With PBEsol+SOC, we obtain for GaPV2O8 (space group C2/m) a net magnetic moment of 0.2 μB/atom.

With HISS, we obtain for VPt3 (space group Pm-3m) (-1.5% uniaxial strain along [001]) a net magnetic moment of 0.3 μB/atom. Experimentally, unstrained VPt3 (Pm-3m) has a saturation moment per atom of 0.025 μB (4.2 K, high-field magnetization to 150 kOe).

With DFT-HSE06, we obtain for F₆IrNa (space group No. 148) (uniaxial [11̄00] strain of +3%, laterally clamped) a net magnetic moment of 0.2 μB/atom.

With SCAN, we obtain for Ni₇Zn (space group No. 225) a net magnetic moment of 0.5 μB/atom.

Calculations on Ca₂CoO₂Se₂Zn (space group No. 156) with DFT-HSE06 (remark: not the ground state) yield a net magnetic moment of 0.4 μB/atom.

Calculations on FeAlO4 (space group P21/c) with DFT (LDA) (remark: not the ground state) yield a net magnetic moment of 0.5 μB/atom.

With DFT (LDA), we obtain for FeNi₇ (space group No. 225) a net magnetic moment of 0.9 μB/atom.

With rev-vdW-DF2, we obtain for MgMnSe₂ (space group No. 8) (remark: not the ground state) a net magnetic moment of 1.2 μB/atom.

With DFT (LDA), we obtain for Co₂Mo (space group No. 227) a net magnetic moment of 0.2 μB/atom.

With SOGGA, we obtain for Co₂Fe₃ (space group No. 69) a net magnetic moment of 2.2 μB/atom.

With optB88-vdW, we obtain for CoTi₂ (space group No. 139) (under 8 GPa) a net magnetic moment of 0.0 μB/atom.

With DFT-r2SCAN, we obtain for chromium monogermanide (space group No. 198) (ε_biax = +1.5% in the (001) plane) a net magnetic moment of 1.0 μB/atom.

Calculations on TiCo4Pt (space group F-43m) with DFT (LDA) yield a net magnetic moment of 0.9 μB/atom.

With DFT-r2SCAN, we obtain for potassium hexafluoroosmate(V) (space group No. 148) a net magnetic moment of 0.4 μB/atom.

With DFT-HSE06, we obtain for Ti3Rh2CoAl3 (space group P-62m) a net magnetic moment of 0.0 μB/atom.

With DFT-r2SCAN, we obtain for CrSe₂Ti (space group No. 162) (remark: doubtful: it relaxed to a cell whose proportions differ from the given one's by over 8%) a net magnetic moment of 1.4 μB/atom.

Calculations on CuCl3 (space group C2/m) (-2.4% uniaxial strain along [001]) with r2SCAN+D3(BJ) yield a net magnetic moment of 0.0 μB/atom.

With DFT (LDA), we obtain for Ir₂MnSc₂Sn (space group No. 164) a net magnetic moment of 0.6 μB/atom.

With BEEF-vdW, we obtain for AsMnSr (space group No. 129) (remark: not the ground state) a net magnetic moment of 0.7 μB/atom.

With DFT-r2SCAN, we obtain for Cu₂FeIn₄ (space group No. 139) (remark: not the ground state) a net magnetic moment of 0.3 μB/atom.

With DFT-r2SCAN, we obtain for CoPd7 (space group Fm-3m) (remark: doubtful) a net magnetic moment of 0.6 μB/atom.

With r2SCAN+rVV10, we obtain for Rb2CrF5 (space group P4/mmm) (+4.5% biaxial strain in the (001) plane, other dimensions held) a net magnetic moment of 0.0 μB/atom.

With LDA+SOC, we obtain for L12 MnNi₃ (space group No. 221) a net magnetic moment of 1.1 μB/atom. Experimentally, it has a saturation moment per atom of 1.1 μB (Cu3Au type, 0 K, ordered).

With DFT-PBEsol, we obtain for BCo₂In₂La (space group No. 123) a net magnetic moment of 0.2 μB/atom.

Calculations on Ni₂PdPt (space group No. 123) with r2SCAN+rVV10 yield a net magnetic moment of 0.6 μB/atom.

With vdW-DF2, we obtain for MoCo (space group P4/mmm) (on the lattice of MoIr) a net magnetic moment of 0.0 μB/atom.

Calculations on Ag₂CdTe₄V (space group No. 121) (uniaxial [001] strain of -1.5%, laterally clamped) with DFT-HSE06 yield a net magnetic moment of 0.1 μB/atom.

Calculations on FeMn₃Ni₂ (space group No. 123) (ε_biax = +3% in the (110) plane) with DFT-r2SCAN yield a net magnetic moment of 2.6 μB/atom.

Calculations on Co₂GeTi (space group No. 225) (constrained to the TiCo₂Si lattice) with WC yield a net magnetic moment of 0.5 μB/atom. In the lab, unstrained Co2GeTi (Fm-3m) shows a saturation moment per atom of 0.5 μB (low temperature compared to Tc, SQUID magnetometry).

With LAK, we obtain for ZrCr2Mn (space group F-43m) (on the lattice of TiCr2Mn) (remark: doubtful) a net magnetic moment of 0.2 μB/atom.

Calculations on Ba₂Cl₂MnO₂ (space group No. 139) with DFT (LDA) (remark: not the ground state) yield a net magnetic moment of 0.7 μB/atom.

Calculations on Ni2SnO4 (space group Fd-3m) (on the lattice of Ni2GeO4) with r2SCAN+rVV10 yield a net magnetic moment of 0.6 μB/atom.